Y5Ge3N (P6_3/mcm) by r2SCAN+rVV10 → bulk modulus 91 GPa
CaV2O6 (calcium metavanadate) (C2/m) by r²SCAN → bulk modulus 34 GPa; vs experimental value: bulk modulus = 49.1 GPa (powder, high-pressure synchrotron X-ray diffraction)
Hf4Ca3SrO12 (Pm) by r²SCAN → bulk modulus 169 GPa
NbSc7Au8S16 (C2/m) by r²SCAN → bulk modulus 71 GPa
TmSb (thulium antimonide) (Fm-3m) by r²SCAN → bulk modulus 68 GPa
CaS2O7 (P21/c) by r²SCAN → bulk modulus 8 GPa
ordered Hg0.2Zn0.8S (R3m) by r2SCAN+rVV10 → bulk modulus 76 GPa
GaCo2YC (Cmcm) by r²SCAN → bulk modulus 140 GPa
V6PdGe (Pm-3) by r²SCAN → bulk modulus 158 GPa
Pt15FeSe16 (Fmm2) by r²SCAN → bulk modulus 104 GPa
Ti5ZrC6 (C2/m) by r²SCAN → bulk modulus 254 GPa
PtMnSb6 (C2/m) by r²SCAN → bulk modulus 51 GPa
HfTiRh2 (P4/mmm) by r²SCAN → bulk modulus 199 GPa
Al5As3Se3 (Pmm2) by r2SCAN+rVV10 → bulk modulus 55 GPa
Bi24RuAs7S48 (P1) by r2SCAN+rVV10 → bulk modulus 27 GPa
ZnTi3 (P6_3/mmc) by r²SCAN → bulk modulus 104 GPa